CuTaO3 in R-3c / HSE06 / theoretical band gap Eg: 2.10 eV; vs experiment: band gap 2.23 eV (powder, diffuse reflectance)